r2SCAN gives BaSr4Ni [C2/c] a maximum local magnetic moment of 0.17 μB, a μ_0M_s of 0.01 T and an abs(P(E_F)) of 17 %.
r2SCAN gives Au2NiAl [P4mm] a magnetic moment per atom of 0.00 μB/atom.
HSE06 predicts that SrAl2C2 [Fddd] has a calculated energy gap of 1.64 eV.
r²SCAN+rVV10 predicts that Ta2Te3 [P63/mmc] has a magnetic moment per atom of 0.00 μB/atom.
r2SCAN gives X2 phase Y2SiO5 an incompressibility of 98 GPa. In the lab, it shows a bulk modulus of 108 GPa (polycrystal, impulse excitation).
G₀W₀@HSE06 gives Rb4V2O7 [C2/m] (start: HSE06) a min. E_g^dir (G0W0, HSE06 start) of 6.71 eV and an excess of the smallest direct quasiparticle bandgap over the fundamental one in one-shot GW from HSE06 of 0.06 eV.
PET-MAD gives orthorhombic NiGe [Pnma] (temperature: 1100) a thermal expansion anisotropy (α_max − α_min along the cell axes) from 300 K to 1100 K in MD with a universal potential of 17.1 ×10⁻⁶ K⁻¹.
HSE06 predicts that In4SnTe4 [Pa-3] has a calculated minimum direct band gap of 1.37 eV.
r²SCAN+rVV10 gives a (010)-oriented surface of CsRbPtGe2 [P-1] a surface energy γ of 0.33 J m⁻².
r2SCAN gives Pd2Cu10AgAu11 [P4mm] an incompressibility of 155 GPa.
r2SCAN gives a (001)-oriented surface of Be2WMoN4 [Pmn21] (remark: may be polar) a surface energy γ of 2.40 J m⁻².
DD-r²SCANH with spin-orbit coupling predicts that Si2Te3I2 [P-4] has a DD-r²SCANH E_g(min. direct) − E_g(fundamental) of 0.08 eV.
r2SCAN gives Ta4AuC3 [P63/mmc] (rich: C) a γ (most stable face and termination, C-rich limit) of 1.00 J m⁻² and an electron work function for the energetically most favorable surface orientation and termination in the carbon-rich limit of 4.42 eV.
r2SCAN predicts that a (131)-oriented surface of MgScHfN3 [C2/m] has an ionization potential of 4.03 eV.
r²SCAN+rVV10 predicts that BaO [P-6m2] has a ⟨γ⟩_Wulff of 0.75 J m⁻², a flatness of the Wulff polyhedron of 1.24, an equilibrium crystal shape (ECS) elongation of 1 and a 5 nm particle formation energy of -2.598 eV per atom.
r2SCAN gives C11b FeAl2 a formation enthalpy of -0.26 eV per atom. As measured, FeAl2 (P-1) has a formation enthalpy of -81.46 kJ/mol, or -0.2814 eV/atom (298 K).
r2SCAN predicts that Fe3Ga2 [C2/m] has an energy advantage of parallel spin alignment over the best alternative arrangement of 70 meV per magnetic atom.
r2SCAN gives Hf3Pd2CuInSn2 [P3m1] an incompressibility of 127 GPa.
r2SCAN gives Ag4ScSn3Te8 [R-3m] a crystal density of 6.65 g cm⁻³, a ΔE vs. competing phases of 15 meV/atom, a cohesive energy E_c of 3.08 eV per atom and a Fermi-level density of states of 0.24 per eV per atom.
r²SCAN+rVV10 gives KTh2Ga2Ge2N2 [P-3m1] a volume of 22.8 Å³ per atom.
r²SCAN+D4 predicts that CuHf2Ge2Se6 [Pmn21] has a crystal density of 6.59 g cm⁻³, a ΔE vs. competing phases of 145 meV/atom and a Fermi-level density of states of 0.32 per eV per atom.
HSE06 predicts that YF3 [P-3c1] has a calculated minimum direct band gap of 10.02 eV and a calculated band gap including spin-orbit coupling of 10.01 eV.
HSEsol gives ordered Cd0.25Zn0.75Te [P-43m] a formation enthalpy of -0.56 eV per atom.
r2SCAN predicts that V2W10N13 [Pmm2] has a formation enthalpy of -0.56 eV per atom.
PBEsol gives Pt4Ag6F [P2/m] a magnetic moment per atom of 0.00 μB/atom.
r2SCAN gives WOs3B6 [P-6m2] a volume of 9.7 Å³ per atom.
r²SCAN+rVV10 predicts that Cs2TeSe2 [Cmc21] has a magnetic moment per atom of 0.00 μB/atom.
PBE0, of the electrons alone, at long wavelengths predicts that Sr23HgZr4O32 [Amm2] has a real part of the refractive index of 1.809 and a birefringence δ of 0.022.
r2SCAN predicts that V2O3(SO4)2 [P21/c] has a magnetic moment per atom of 0.00 μB/atom.
r2SCAN predicts that a (201)-oriented surface of ZrFe4P2 [P42/mnm] has a work function φ of 4.21 eV.
HSE06 predicts that Rb15Ga(BF4)Br15 [R3m] has a calculated minimum direct band gap of 4.88 eV and a calculated band gap including spin-orbit coupling of 4.73 eV.
r2SCAN predicts that VW8O25 [P-1] has an incompressibility of 168 GPa.